First-principles data

Compound & Space group & System & Functional & Remark & Result & observed \\
\hline
vanadium disulfide (VS$_{2}$) & Pa$\bar{3}$ & - & PBE+D3(BJ) & - & total magnetic moment per atom 1.00 μ_B/atom & - \\
ScAl2BN4 & Amm2 & - & PBE+D3(BJ) & - & D$_{calc}$ 2.570 g/cm³; average nearest-neighbor distance 1.714 Å; lattice parameter along the a axis 3.026 Å; b lattice parameter 12.80 Å; c-axis lattice parameter 11.06 Å; mean bond length between the Sc site and its 3 nearest neighbours 1.889 Å & - \\
cesium iodide (CsI) & Fm$\bar{3}$m & biaxial ε$_{∥}$ = +2%, (111) plane & PBE & - & elastic strain energy 1.591 meV per atom; mean in-plane stress σ$_{∥}$ (positive = tensile) 0.206 GPa & - \\
ordered MnPS$_{1.5}$Se$_{1.5}$ & R3 & biaxial ε$_{∥}$ = +3%, (0001) plane & r2SCAN0 & - & total magnetic moment per atom 0.00 μ_B/atom & - \\
palladium disulfide (PdS$_{2}$) & Pbca & -2% [001] uniaxial strain & PBE+D3(BJ) & - & average volume per atom 17.9 Å³ per atom & unstrained PdS2 (Pbca): volume = 18.99 Å³/atom (diffraction) \\
ScGaN2 & P-4m2 & - & PBE & - & conduction-band effective mass 0.31 m0 & - \\
CoNiSi$_{2}$ & P2$_{1}$ & +2% [001] uniaxial strain & LDA & - & average volume per atom 10.6 Å³ per atom & - \\
Sn2ZnS2Se & P3m1 & - & PW91 & - & hole effective mass (harmonic mean over directions) 0.858 m0 & - \\
iron phosphorus trisulfide (FePS$_{3}$) & C2/m & - & rVV10 & not the ground state & average volume per atom 19.6 Å³ per atom & volume = 19.73 Å³/atom (diffraction) \\
ZnHgSeTe & Pmm2 & -1% biaxial strain in the (100) plane & PBE & - & elastic strain energy 1.558 meV per atom; mean in-plane stress σ$_{∥}$ (positive = tensile) -0.781 GPa & - \\
ZrMoC2 & P4/mmm & +2.25% uniaxial strain along [001], other dimensions held & PBEsol & - & density of states within about 0.2 eV of the Fermi energy 0.433 states/eV per atom; mean Fermi speed 6.151 10⁵ m/s; elastic strain energy 10.46 meV per atom; longitudinal stress in uniaxial tension (+) or compression (−) 12.57 GPa & - \\
Au$_{3}$CuSn$_{4}$ & P$\bar{3}$m1 & - & PBE & - & Fermi-level density of states 0.346 states/eV per atom & - \\
Cs2TiCl6 & Fm-3m & at 3 GPa & TASK & - & calculated direct gap E$_{g}$,dir 2.895 eV & - \\
As$_{2}$BeCe$_{2}$Te & P$\bar{6}$m2 & - & SevenNet-l3i5 (machine-learned potential) & doubtful: it relaxed to a cell whose proportions differ from the given one's by over 8% & lowest optical phonon frequency at Γ (imaginary shown as negative) -111.6 cm⁻¹ & - \\
MgO$_{2}$Pb & P4mm & - & r2SCAN & - & conduction-band effective mass 0.41 m0 & - \\
nickel bromide (NiBr$_{2}$) & P$\bar{3}$m1 & relaxed from the octahedral 1T phase & LDA & doubtful: it includes the strain energy of another functional's geometry & heat of formation -0.58 eV/atom & formation enthalpy = -212 kJ/mol (CdI2 type) \\
epsilon-titanium hydride & I4/mmm & - & PBE & - & K$_{0}$ 140 GPa & bulk modulus = 146 GPa (powder, synchrotron X-ray diffraction in a diamond anvil cell to 34 GPa) \\
ordered GaP$_{0.25}$As$_{0.5}$Sb$_{0.25}$ & Amm2 & -2% [010] uniaxial strain & GFN1-xTB (tight binding) & - & average volume per atom 24.6 Å³ per atom & - \\
AgAu & Imma & - & PET-OMat-S (machine-learned potential) & - & average volume per atom 17.8 Å³ per atom & - \\
CeAg2Ge2 & I4/mmm & - & r2SCAN & - & total magnetic moment per atom 0.19 μ_B/atom & saturation moment per atom = 0.32 μB (in a saturating field, along a, 2 K, SQUID magnetisation at 70 kOe along [100]) \\
ordered WS$_{0.5}$Se$_{1.5}$ & - & sheet & LDA & doubtful & electron affinity (EA) 3.97 eV & - \\
rutile titanium dioxide & P4$_{2}$/mnm & +1.5% strain along the [001] axis, no transverse cell relaxation & GFN1-xTB (tight binding) & - & elastic strain energy 1.988 meV per atom; longitudinal stress in uniaxial tension (+) or compression (−) 4.456 GPa & - \\
AlAs$_{3}$Ga$_{5}$P$_{3}$ & Cm & +1% [100] uniaxial strain & PBEsol & - & hole effective mass (harmonic mean over directions) 0.166 m0; elastic strain energy 0.606 meV per atom; longitudinal stress in uniaxial tension (+) or compression (−) 0.919 GPa & - \\
Ca4PdO6 & R-3c & -2.4% biaxial strain in the (0001) plane & LAK & - & calculated direct gap E$_{g}$,dir 2.225 eV & - \\